DFT results

Experimentally, Ni3Sn (Fm-3m) has a = 5.98 Å (diffraction). We ran DFT (PBE) on high-temperature cubic Ni$_{3}$Sn and found that its a is 5.937 Å, its theoretical density is 9.358 g/cm³ and its average nearest-neighbor distance ⟨d$_{NN}$⟩ is 2.571 Å.
We ran DFT (PBEsol) on PtPdSi$_{2}$ in No. 26 and found that its density of electronic states g(E) within roughly 0.2 eV on either side of the Fermi level is 0.254 states/eV per atom.
When HfPtSe4 in P2/m is calculated with rev-vdW-DF2, the V/N is 23 Å3/atom.
We ran Tersoff (force field) on alpha-cristobalite SiO$_{2}$ and found that its energy difference ΔE with respect to the P213 phase is -35.29 meV atom⁻¹.
When HfZr$_{2}$CN$_{2}$ in No. 15 is calculated with DFT (r2SCAN) (remark: doubtful: it includes the strain energy of another functional's geometry), the ΔE relative to the Imm2 configuration is -1.696 meV atom⁻¹.
We ran HSE06@PBE on ordered K$_{0.6}$Na$_{0.4}$Cl in No. 71 (+1% [010] uniaxial strain, lateral dimensions fixed) and found that its calculated bandgap energy is 6.4 eV.
When unstrained CdCl2 (R-3m) is measured, the band gap is 6.4 eV (single crystal, near-normal-incidence reflectance). We ran HSE06@PBE on CdCl$_{2}$ in No. 166 ((0001) in-plane biaxial strain of +4.5%, no out-of-plane cell relaxation) and found that its calculated bandgap energy is 4.4 eV.
When CO2 in C2 is calculated with HSE06@PBE, the calculated bandgap energy is 10.0 eV.
We ran rev-vdW-DF2 on Sn$_{2}$Ti$_{2}$SSe$_{7}$ in No. 156 and found that its E$_{f}$ is -0.7 eV per atom.
When LuInTa2O8 in P2 (+1.5% biaxial strain in the (001) plane) is calculated with DFT (r2SCAN), the a is 5.004 Å, the length of lattice vector b is 5.852 Å, the c is 5.119 Å, the theoretical density is 8.640 g/cm³, the average nearest-neighbor distance ⟨d$_{NN}$⟩ is 1.968 Å and the smallest first-neighbour distance of oxygen is 1.891 Å.
We ran DFT (PBE) on Y$_{2}$BiO$_{2}$ in No. 139 ((001) in-plane biaxial strain of +1.5%, no out-of-plane cell relaxation) and found that its energy difference ΔE with respect to the unstrained lattice is 5.230 meV atom⁻¹ and its average in-plane normal stress (+ tensile, − compressive) is 2.797 GPa.
Experiment gives unstrained Al2O3 (R-3c) a band gap of 9.0 eV. We ran GW (G0W0 from PBE) on Al$_{2}$O$_{3}$ in No. 148 (+2% [0001] uniaxial strain) and found that its calculated E$_{g}$ (direct) is 8.483 eV.
When ordered CdS$_{0.5}$Se$_{0.5}$ in No. 166 (0.5 GPa) is calculated with DFT (PBE), the calculated bandgap energy is 0.0 eV.
When Sr$_{2}$Zr$_{2}$P$_{3}$Cl$_{3}$ in No. 38 (1 GPa) is calculated with PET-OMAD-S (machine-learned potential), the V/N is 23 Å3/atom.
When MnTi$_{2}$O$_{4}$ in No. 227 (+1% [001] uniaxial strain) is calculated with PET-OMat-S (machine-learned potential), the V/N is 12 Å3/atom.
When L12 Cu$_{3}$Al is calculated with DFT (r2SCAN), the V/N is 12 Å3/atom.
When ZnSb2 in Pa-3 is calculated with DFT (PBE), the density of electronic states g(E) within roughly 0.4 eV on either side of the Fermi level is 0.538 states/eV per atom.
We ran HSE06@PBE on a freestanding sheet of MoS$_{2}$ (in the MoSe$_{2}$ lattice) and found that its ionization energy is 5.9 eV.
In experiments on WP2 (alpha, monoclinic OsGe2-type, C2/m), a = 8.49, b = 3.162, c = 7.456 Å (single crystal, single-crystal X-ray diffraction, on the paper's own axes). In experiments on unstrained WP2 (α, C2/m), the density is 9.3 g/cm³. When WP$_{2}$ in No. 12 (+1.5% [010] uniaxial strain) is calculated with DFT (PBEsol), the a is 8.452 Å, the length of lattice vector b is 3.197 Å, the c is 7.425 Å, the theoretical density is 9.328 g/cm³, the average nearest-neighbor distance ⟨d$_{NN}$⟩ is 2.382 Å and the smallest first-neighbour distance of phosphorus is 2.191 Å.
We ran DFT (PBE) on MnNiAs$_{2}$ in No. 164 ((0001)-plane biaxial strain: -1.2%) (remark: not the ground state) and found that its net spin moment is 0.6 μB/atom.
Measurements on unstrained MgSiO3 (enstatite, Pbca) find a band gap of 8.8 eV (300 K, normal-incidence specular reflectance). We ran GLLB-SC on akimotoite (MgSiO3) in R-3 (-3% biaxial strain in the (0001) plane) and found that its calculated bandgap energy is 10.7 eV.
When ordered Ga$_{0.875}$Al$_{0.125}$N in No. 8 (-0.5% [010] uniaxial strain) is calculated with MACE-MPA-0+D3(BJ) (machine-learned potential), the V/N is 11 Å3/atom.
When MoCrSb$_{4}$ in No. 3 ((010) in-plane biaxial strain of -3%, no out-of-plane cell relaxation) is calculated with DFT (PBE), the density of electronic states g(E) within roughly 0.4 eV on either side of the Fermi level is 0.687 states/eV per atom, the highest spin moment of any atom is 2.504 μB, the energy difference ΔE with respect to the unstrained lattice is 31.17 meV atom⁻¹ and the average in-plane normal stress (+ tensile, − compressive) is -7.503 GPa.
When In$_{3}$GaSe$_{2}$S$_{2}$ in No. 156 is calculated with PBE+D3(BJ), the direction-averaged hole mass m$_{h}$ (harmonic mean) is 0.225 m₀.
We ran DFT-LDA on CuInSn2O6 in Pmm2 (+2.4% uniaxial strain along [001]) and found that its net spin moment is 0.0 μB/atom.
We ran HSE06@PBE on CaMg$_{2}$Bi$_{2}$ in No. 164 ((0001)-plane biaxial strain: +0.5%) and found that its calculated E$_{g}$ (direct) is 1.098 eV.
When TiCoCuSb in I41/amd is calculated with DFT (PBE), the a is 4.011 Å and the c is 31.48 Å.
When CdCo$_{3}$O$_{4}$ in No. 6 is calculated with CHGNet 0.3.0 (machine-learned potential) (remark: not the ground state; without LO-TO splitting), the maximum zone-center phonon frequency (no LO-TO splitting) is 410 cm⁻¹.
Experimentally, unstrained CsCl (Pm-3m) has a band gap of 8.3 eV. When alpha-CsCl in Pm-3m (-0.75% biaxial strain in the (110) plane) is calculated with GW (G0W0 from PBE), the calculated E$_{g}$ (direct) is 7.499 eV.
When WSeO6 in P4/mmm is calculated with DFT (PBEsol), the E$_{f}$ is -1.1 eV per atom.
When NaLi$_{3}$H$_{8}$N$_{4}$ in No. 5 (3 GPa) is calculated with DFT (PBEsol), the calculated bandgap energy is 3.0 eV.
We ran GW (G0W0 from PBE) on CsMgF3 in Pm-3m and found that its calculated bandgap energy is 10.6 eV.